First-principles data

L21 Co2FeSn by r2SCAN => total magnetic moment per atom 1.5 μ_B/atom [observed: Co2FeSn (Fm-3m): saturation moment per atom 1.295 μB (film, 5 K, magnetometry)]
Ba3GeO5 (I4/mcm) by r2SCAN0 (remark: without LO-TO splitting) => top zone-centre optical mode 792 1/cm
La2ReO5 (I4/m) by r2SCAN => shear elastic modulus 61 GPa, Young's modulus 160 GPa
Mn6Zn2CN (P4/mmm) by r2SCAN => formation energy from the elements -0.3 eV atom⁻¹
DyBi2O4Cl (P4/mmm) by r2SCANh (remark: 4f levels left out) => calculated min. direct gap 2.82 eV, calculated SOC-corrected band gap 2.32 eV
Ge2O7Tb2 (Fd-3m) by HSE06 (remark: 4f levels left out) => calculated min. direct gap 5.19 eV, calculated SOC-corrected band gap 5.05 eV
Na2PdS2 (Cmc21) by HSE06+D3 => highest zone-centre vibrational wavenumber from HSE06, excluding the LO shift 360 1/cm, Raman scattering efficiency of the strongest peak above 50 cm⁻¹ (HSE06) 197.9 10⁻⁹ per cm and steradian, area of the most intense Raman band as a percentage of the total spectral area (HSE06) 12 %, HSE06 differential Raman cross section per unit volume summed over all non-LO lines above 50 cm⁻¹ 1615.9 10⁻⁹ per cm and steradian
K2ZrSi3O9 (P63/m) by r2SCAN => volumetric mass density 3.10 g/cm^3, signed distance to the hull of all other phases (positive above) -9 meV/atom, cohesive energy 6.19 eV atom⁻¹ [observed: density 3.15 g/cm³ (wadeite)]
Cd2TeSe (R3m) by HSE06 => calculated band gap 1.1 eV
rock-salt SeY by a learned potential, quasi-harmonic to first order, on a structure that the potential relaxed and DFT didn't => average linear thermal expansion coefficient at 300 K (machine-learning potential) 12.3 ×10⁻⁶ K⁻¹, MLIP-predicted mean CLTE, 300 K to 1000 K 12.7 ×10⁻⁶ K⁻¹, MLIP-predicted mode-averaged Gruneisen parameter at T = 300 K 1.93, MLIP-predicted isochoric thermal pressure coefficient at 300 K 3.29 MPa/K, a-axis CTE at 300 K (MLIP) 12.3 ×10⁻⁶ K⁻¹, linear thermal expansion coefficient along the b axis at 300 K from a machine-learned potential 12.3 ×10⁻⁶ K⁻¹
Sr2Ga (Pnma) by PBEsol => volumetric mass density 3.95 g/cm^3, signed distance to the hull of all other phases (positive above) 30 meV/atom, DOS at E_F 1.16 per eV per atom
chalcopyrite BeGeP2 by r2SCAN+rVV10 => shear elastic modulus 71 GPa, Young's modulus 170 GPa
GeS3Tl2(111) surface (P-1) by r2SCAN => surface formation energy 0.2 J/m^2
F6Rb3Y (P2_1/c) by r2SCAN0, of the electrons alone, at long wavelengths => linear birefringence 0.005, refr. index 1.386
O4SbY (P-1) by HSE06 => maximum directional lattice thermal conductivity κ_lat at T = 300 K (BTE with HSE06 force constants) 6.24 W m⁻¹ K⁻¹
SeSi (Cmc2_1) by r2SCAN+D4 => lowest optical phonon frequency 59 1/cm, ω_max(Γ) with LO–TO splitting 527 1/cm, total bandwidth of hyperbolic dispersion 64.1 1/cm, lowest polar transverse optical phonon frequency ω_TO 59 1/cm
SbSe3Te (P2_1/m) by r2SCAN+rVV10 => lowest intraband plasma frequency over all polarization directions 1.43 eV, largest principal value of the plasma frequency tensor 3.50 eV, plasma frequency ω_p along a 1.46 eV, unscreened plasma frequency along b 3.25 eV, ħω_p,c 3.50 eV, Fermi velocity (RMS average) 5.09 10⁵ m/s
CaCrO3 (Pnma), transition: Néel by HSE06 fit to orders => molecular-field Néel point (HSE06 fit to ordered spin states) 97 K, Weiss temperature θ from exchange constants fitted to HSE06 spin-configuration energies -64 K, magnon bandwidth from HSE06 energy mapping 30 meV, spin-wave speed c from a spin model fitted to HSE06 energies of magnetic orderings 11.2 km/s
NaO2Pr (I4_1/amd) by full matrix elements in PBEsol, on HSE06's bands => μ_e from full e–ph matrix elements 86 cm²/(V s)
N4O3Si3Y2 melilite by MPB, on r2SCAN with the gap of HSE06 => minimum center-to-center spacing of two waveguides at a wavelength of 532 nm 957 nm
CdPt7Sb2 (I4/mmm) by isotropic Eliashberg theory in r2SCAN => T_c obtained from the isotropic Eliashberg equations with the r²SCAN functional 0.0 K
Zn3Se2S (Cc) by Boltzmann equation in r2SCAN => ratio of κ_L in the most conductive direction to that in the least conductive at 300 K (Boltzmann transport, r²SCAN) 1.14, 300 K lattice thermal conductivity (LTC) in the lowest-κ direction from r2SCAN Boltzmann transport calculations 13.71 W m⁻¹ K⁻¹, average phonon broadening relative to mode frequency at 300 K from the BTE with the r2SCAN functional 1.20 %, directionally averaged lattice thermal conductivity κ_L at 300 K from the r2SCAN phonon BTE 14.52 W m⁻¹ K⁻¹, average lattice thermal conductivity at 300 K for a grain size of 20 nm (r2SCAN) 2.84 W m⁻¹ K⁻¹
N6Ta3Zr (P2_1/m) by r2SCAN, for the best-conducting or the mean polarisation (remark: above a zero of ε1 at 0.88 eV that is too damped to count) => first plasmon energy E_p (best-conducting or mean polarisation) 16.14 eV
Ti5As3 (Pnma) by r2SCAN => transport spin polarisation P_t (negative for minority spin) 0.00 %, lowest intraband plasma frequency over all polarization directions 1.62 eV, largest principal value of the plasma frequency tensor 1.64 eV, ρλ 30.1 10⁻¹⁶ Ω m², best-axis ρλ product 28.1 10⁻¹⁶ Ω m², resistivity × electron MFP, worst axis 31.8 10⁻¹⁶ Ω m²
Cd3Te2S (Imm2) by r2SCAN+rVV10 => volumetric mass density 5.56 g/cm^3, signed distance to the hull of all other phases (positive above) 20 meV/atom, cohesive energy 2.60 eV atom⁻¹
BaHIO (Pnma) by r2SCAN => formation energy from the elements -2.1 eV atom⁻¹
LuZn3P3 (P63/mmc) by HSE06 => ion-clamped dielectric constant 10.61, lowest optical phonon frequency ω_opt(Γ) 7 1/cm, ω_max(Γ) with LO–TO splitting 383 1/cm
BiCa3P (Pm-3m), start: HSE06 by G₀W₀@HSE06 => lowest direct QP gap from one-shot GW starting from HSE06 0.77 eV, G0W0 offset of the lowest direct gap above the band gap (HSE06 starting point) 0.00 eV
CrFeO6Y2 (P2_1/c) by r2SCAN+U => bulk modulus 200 GPa
ordered SbTe0.5S2.5 (Cmcm) by r2SCAN+D4 => V/N 30 A^3/atom
LiHfGe2 (P4/nmm) by r2SCAN => total magnetic moment per atom 0.0 μ_B/atom
skutterudite Ir2S3Sn3 by r2SCAN => volumetric mass density 8.28 g/cm^3, signed distance to the hull of all other phases (positive above) -48 meV/atom, cohesive energy 4.67 eV atom⁻¹ [observed: IrSn1.5S1.5 (alloy, skutterudite-type): density 8.42 g/cm³ (298 K, X-ray diffraction)]